Calculated properties

- CaCu4Zn2 (I4/mmm): r2SCAN phonon-limited resistivity at 300 K 11.8 μΩ cm
- Au (R-3m): PBEsol phonon-limited resistivity at 300 K 2.9 μΩ cm; vs expt.: Au (Fm-3m): resistivity 2.4 μΩ cm (bulk value)
- Nb2AuC (R3m): PBEsol phonon-limited resistivity at 300 K 31.9 μΩ cm
- ZrRu4Ga3 (P4/mmm): PBEsol phonon-limited resistivity at 300 K 18.0 μΩ cm
- CrB-type CaSi, -3% uniaxial strain along [100]: PBEsol phonon-limited resistivity at 300 K 27.2 μΩ cm; vs expt.: unstrained CaSi (Cmcm): resistivity 282 μΩ cm (polycrystal, 273 K)
- Zr6C5 (C2/m): r2SCAN phonon-limited resistivity at 300 K 20.5 μΩ cm
- WVSi4 (P4/nmm): PBEsol phonon-limited resistivity at 300 K 17.7 μΩ cm
- Ti3Si (I4/mmm), on the lattice of Ti3Ge: PBEsol phonon-limited resistivity at 300 K 50.5 μΩ cm
- LuNiCuZn (R3m): PBEsol phonon-limited resistivity at 300 K 12.1 μΩ cm
- Zr2Mo3Al (R-3m), on the lattice of Zr2V3Al: PBEsol phonon-limited resistivity at 300 K 16.1 μΩ cm
- TaWMoP3 (Cm): PBEsol phonon-limited resistivity at 300 K 15.8 μΩ cm
- MoTiSiGe3 (C2): r2SCAN phonon-limited resistivity at 300 K 53.9 μΩ cm
- LaPd2Ga (P63/mmc): PBEsol phonon-limited resistivity at 300 K 20.3 μΩ cm
- BaPt2Au4 (I4/mmm): PBEsol phonon-limited resistivity at 300 K 20.9 μΩ cm
- RhCu7 (Fm-3m): r2SCAN phonon-limited resistivity at 300 K 6.3 μΩ cm
- TiWN (Imma): r2SCAN phonon-limited resistivity at 300 K 32.0 μΩ cm
- Hf2GaN (R3m), at 10 GPa: r2SCAN phonon-limited resistivity at 300 K 20.3 μΩ cm
- Pt2IrZn (Cmmm): r2SCAN phonon-limited resistivity at 300 K 8.9 μΩ cm
- W6PtAl (Pm-3): PBEsol phonon-limited resistivity at 300 K 31.4 μΩ cm
- Ta2AlC (R3m): PBEsol phonon-limited resistivity at 300 K 13.1 μΩ cm; vs expt.: Ta2AlC (P63/mmc): resistivity 25.6 μΩ cm (ceramic)
- TaNb5C3 (R3): PBEsol phonon-limited resistivity at 300 K 32.8 μΩ cm
- rock salt ZrN, -1.5% biaxial strain in the (111) plane: r2SCAN phonon-limited resistivity at 300 K 13.8 μΩ cm; vs expt.: unstrained ZrN (fcc, Fm-3m): resistivity 21 μΩ cm
- Ta4WV (P4/mmm): r2SCAN phonon-limited resistivity at 300 K 19.7 μΩ cm
- TiAl6 (C2/m): r2SCAN phonon-limited resistivity at 300 K 25.5 μΩ cm